Within r2SCAN, Zr2CN [No. 166] (-0.75% biaxial strain in the (0001) plane) is found to have a calculated band gap Eg of 0.0 eV.
In3GaP4 [No. 215] (-1% biaxial strain in the (001) plane) was studied in HSE06@PBE, where its calculated band gap Eg equals 1.6 eV. Experimentally, In0.75Ga0.25P (P63mc) has a band gap of 1.6 eV (nanostructure, 10 K, photoluminescence assigned to band-to-band emission).
SnSi7 [No. 6] was studied in HSEsol, where its calculated band gap Eg equals 0.4 eV.
Within WC, SnGe2SeTe2 [No. 156] (+5.4% shear strain between [0001] and [1-100]) (remark: doubtful: the gap is so narrow that the bands may be crossed or inverted) is found to have a calculated band gap Eg of 0.1 eV.
Within HSE06@PBE, α-quartz SiO2 [No. 154] (+1.2% biaxial strain in the (0001) plane) is found to have a calculated band gap Eg of 7.6 eV. Experiment gives unstrained SiO2 (quartz, P3121) a band gap of 9.0 eV (approximate).
Within PBE+D3(BJ), HgGaTe2 [No. 187] (on the lattice of InGaTe2) is found to have a calculated band gap Eg of 0.0 eV.
Within HSE06@PBE, CdHgBe2S4 [No. 156] (+1.5% uniaxial strain along [0001], other dimensions held) is found to have a calculated band gap Eg of 1.7 eV.
PbRhPAs [No. 156] was studied in PBEsol, where its calculated band gap Eg equals 0.0 eV.